Simulation summary

Crystal & Space group & Method & Result & experimental value \\
\hline
ordered W0.5Mo0.5S2 & Pmma & rev-vdW-DF2 & E_f -1.04 eV/atom & - \\
orthorhombic antiperovskite Ca3NP & - & PBE & volume 21.2 Å^3/atom & Ca3NP (Pm-3m): volume 21.16 Å³/atom (diffraction) \\